formula & space group & case & measured & functional & remark & result \\
\hline
InGa4AlP6 & P3m1 & V_Ga^{0} defect (site 2 of 4), 36-atom cell & - & PBEsol & - & calculated widest gap near the Fermi level 0.838 eV; calculated gap between filled and empty levels 0.000 eV \\
YScInN3 & P3m1 & - & - & PBE & - & calculated widest gap near the Fermi level 1.199 eV; calculated gap between filled and empty levels 1.199 eV \\
Suzuki-type Na6MnCl8 & - & - & - & HSEsol & - & calculated widest gap near the Fermi level 5.129 eV; calculated gap between filled and empty levels 5.129 eV; largest spin moment on one atom 4.565 μB \\
rosiaite (PbSb2O6) & - & W_Sb defect, 1 in 12 & undoped PbSb2O6 (P-31m): band gap = 3.54 eV (powder, UV-vis diffuse reflectance) & PBE0 & doubtful & calculated widest gap near the Fermi level 2.089 eV \\
GeSSe & C2 & - & - & PBE0@PBE & - & calculated widest gap near the Fermi level 3.232 eV; calculated gap between filled and empty levels 3.232 eV \\
Na3AuS2 & R-3c & H_i^{0} defect, 24-atom cell & - & PBE & - & calculated widest gap near the Fermi level 0.996 eV; calculated gap between filled and empty levels 0.472 eV \\
fluorite CaF2 & - & O_F defect, 1 in 16 & undoped CaF2 (fluorite, Fm-3m): band gap = 12.0 eV & r²SCAN & doubtful: the cells may differ in a second way, such as a distortion that only some of them made, so their differences needn't come from the stated change & calculated widest gap near the Fermi level 6.344 eV; calculated gap between filled and empty levels 0.000 eV \\
TiGe3Si2N8 & Pm & C_N defect (site 2 of 8), 1 in 24 & - & HSE06 & doubtful & calculated widest gap near the Fermi level 1.974 eV \\
ordered Hf0.5Zr0.25Ti0.25O2 & P-42m & V_Hf^{0} defect, 24-atom cell & - & revPBE & - & calculated widest gap near the Fermi level 3.473 eV; calculated gap between filled and empty levels 0.028 eV \\
InAlO3 & R3m & In_i^{0} defect, 35-atom cell & - & PBE & doubtful: the moment doesn't fit the electron count, so bands are partly filled on this k-mesh & calculated widest gap near the Fermi level 1.484 eV; calculated gap between filled and empty levels 0.000 eV \\
K4SnTe4 & P-43m & - & - & r2SCAN0 & - & calculated widest gap near the Fermi level 2.423 eV; calculated gap between filled and empty levels 2.423 eV \\
ordered Ge0.625Si0.375 & P3m1 & - & - & PBEsol & - & calculated widest gap near the Fermi level 0.284 eV; calculated gap between filled and empty levels 0.284 eV \\
MoO3 & - & P_O defect (site 1 of 3) in a sheet, 8.33% P & - & HSEsol & - & calculated widest gap near the Fermi level 1.745 eV; calculated gap between filled and empty levels 1.745 eV; net spin moment of the cell 1 μB; largest spin moment on one atom 0.419 μB \\
LiNbO2 & P63/mmc & - & - & HSE03 & - & calculated widest gap near the Fermi level 2.194 eV; calculated gap between filled and empty levels 2.194 eV \\
Na2SO4-III & - & - & - & HSE06@PBE & - & calculated widest gap near the Fermi level 6.997 eV; calculated gap between filled and empty levels 6.997 eV \\
ordered Sn0.1Si0.4Ge0.5 & I-4 & H_i^{0} defect, 40-atom cell & - & LDA & - & calculated widest gap near the Fermi level 0.427 eV; calculated gap between filled and empty levels 0.000 eV \\
anatase HfO2 & I41/amd & neutral Hf vacancy, 30-atom cell & undoped HfO2 (monoclinic, P21/c): band gap = 5.8 eV & PBE & - & calculated widest gap near the Fermi level 3.966 eV; calculated gap between filled and empty levels 0.329 eV \\
Zn5S4Se & I-4 & neutral Se-on-S antisite, 30-atom cell & - & WC & - & calculated widest gap near the Fermi level 1.645 eV; calculated gap between filled and empty levels 1.645 eV \\
SiC & P3m1 & - & SiC (4H, P63mc): band gap = 3.2 eV (298 K) & HSE06 & - & calculated widest gap near the Fermi level 2.670 eV; calculated gap between filled and empty levels 2.670 eV \\
TiSe2O6 & P21/c & Sb_Ti defect, 1 in 4 & - & PBEsol & - & calculated widest gap near the Fermi level 1.506 eV; calculated gap between filled and empty levels 0.091 eV \\
KNaTe & Pnma & V_Te^{0} defect, 24-atom cell & - & HSE06@PBE & - & calculated widest gap near the Fermi level 1.526 eV; calculated gap between filled and empty levels 0.913 eV \\
BN & - & Si_B defect in a sheet, 25% Si & - & HSEsol & - & calculated widest gap near the Fermi level 1.952 eV; calculated gap between filled and empty levels 1.952 eV; net spin moment of the cell 1 μB; largest spin moment on one atom 0.255 μB \\
Cd2ZnS3 & P3m1 & - & - & PBE & - & calculated widest gap near the Fermi level 1.198 eV; calculated gap between filled and empty levels 1.198 eV \\
SiPBr & Ima2 & Te_Br defect, 1 in 10 & - & PBE+D3(BJ) & - & calculated widest gap near the Fermi level 0.283 eV; calculated gap between filled and empty levels 0.283 eV \\